Computed values

[DD-RSH-CAM] BeNaAgSiSe4 (I-4): computed band gap = 3.13 eV
[r²SCAN] Mo4AlGeC2 (P-6m2): computed band gap = 0.00 eV
[HSE06] GaAlAsN (Pmc21): computed band gap = 0.63 eV
[HSE06] VTaP₂ (Pmc2₁): computed band gap = 0.00 eV
[r2SCAN+SOC] CoIr₇ (Fm3̄m): computed band gap = 0.00 eV
[r²SCAN] ZrFeNiSi₂ (I4̄m2): computed band gap = 0.00 eV
[HSE06] ZrTi₂ZnIn₂ (I4/mmm): computed band gap = 0.00 eV
[PBEsol] monoclinic Ga₂Se₃, (010) biaxial strain, ε = +4.5%: computed band gap = 0.92 eV; vs experiment: unstrained Ga2Se3 (β, Cc): band gap = 1.98 eV (300 K, electrical)
[PBEsol] Ba₄PI₄Br (C2/m): computed band gap = 1.55 eV
[HSE06] SrCaSb (I4/mmm): computed band gap = 0.64 eV
[PBEsol+DMFT] B2 CoFe, (111) biaxial strain, ε = -1%: computed band gap = 0.00 eV; vs experiment: unstrained CoFe (phase not stated): band gap = 0 eV (metallic, no gap)
[HSE06+D3(BJ)] Au₂BrI (P4̄2₁m), at a pressure of 1 GPa (remark: doubtful: the k-points may have missed a band edge, or a crossing of bands): computed band gap = 2.43 eV
[WC] SrPbO₃ (C2/m): computed band gap = 0.93 eV; vs experiment: SrPbO3 (Pnma): band gap = 1.76 eV (optical)
[HISS+SOC] Ag₂InGaSeTe₃ (P1): computed band gap = 1.31 eV
[optPBE-vdW] rock-salt GaTe (Fm-3m): computed band gap = 0.00 eV; vs experiment: GaTe (C2/m): band gap = 1.65 eV (micro-photoluminescence)
[mBJ] PbCdSn2Se4 (P2/m), -0.8% biaxial strain in the (001) plane: computed band gap = 0.00 eV
[HSE06] B2 RuAl (Pm3̄m), uniaxial strain ε = -2.4% along [001]: computed band gap = 0.00 eV; vs experiment: unstrained RuAl (Pm-3m): band gap = 0 eV (metallic, no gap)
[DD-r2SCANH] Pb2MgS3 (P-3m1): computed band gap = 1.14 eV
[HSE06+D3(BJ)] Bi₃AlS₆ (R3m), same cell size and shape as Bi₃AlSe₆: computed band gap = 1.65 eV
[HSE06] Ti₂GaN (R3̄m): computed band gap = 0.00 eV
[HSE06+D3(BJ)] PtTiNb₂S₈ (P3m1): computed band gap = 0.00 eV
[HSE06] HfTaRh₆ (P4/mmm): computed band gap = 0.00 eV
[mBJ] SrO₃ (Aea2): computed band gap = 5.18 eV
[TASK] In3Al2P5 (I-4m2), +1% biaxial strain in the (001) plane: computed band gap = 2.20 eV; vs experiment: In3Al2P5 (alloy, P63mc): band gap = 2.23 eV (nanostructure, 300 K, photoluminescence)
[GW (G0W0@r2SCAN)] CaIn2O4 (Cmcm), on the lattice of CaSc2O4: computed band gap = 3.78 eV; vs experiment: unstrained CaIn2O4 (Pnma): band gap = 3.2 eV (powder, approximate, RuO2-loaded photocatalyst)
[r2SCANh] 3R-WS₂ (R3m), (0001) biaxial strain, ε = +1.2%: computed band gap = 1.55 eV; vs experiment: unstrained WS2 (3R, R3m): optical gap = 2.07 eV
[HISS] GeCl₂ (P2₁2₁2₁): computed band gap = 3.71 eV
[optB86b-vdW] ZnGa2SiAs4 (I-42m), -1% biaxial strain in the (100) plane: computed band gap = 0.73 eV
[HSE06] Sr2GeO4 (P21/m): computed band gap = 5.38 eV
[HLE17] Mg₂Cd₂S₃Se (P3m1): computed band gap = 2.35 eV
[HSE06] MgAl₂O₄ spinel: computed band gap = 7.21 eV
[HSE06] Ga₅PN₃Sb (Imm2): computed band gap = 0.00 eV